First-principles data

[HSE06 hybrid DFT] CaAl₂F₈ (space group C222): mean atomic volume = 15 Å^3/atom
[r2SCAN+U] MnO₂ (space group P2/m): mean atomic volume = 10 Å^3/atom; vs observed: MnO2 (P42/mnm): volume = 9.26 Å³/atom (diffraction)